Calculated properties

[SCAN, Reuss's bound, as under hydrostatic pressure] 2H-SnS2 in P-3m1: bulk modulus = 18 GPa [measured: bulk modulus 27.9 GPa]
[MS2] strontianite (SrCO₃): bulk modulus = 64 GPa [measured: bulk modulus 58 GPa (strontianite, diamond-anvil direct volume measurement)]
[PBE0] LaOBr in P4/nmm: calculated least direct gap = 6.19 eV [measured: optical gap 5.35 eV (powder, diffuse reflectance edge)]
[BEEF-vdW] Lu5 Si3 in P6₃/mcm, no. 193: formation energy = -0.67 eV/atom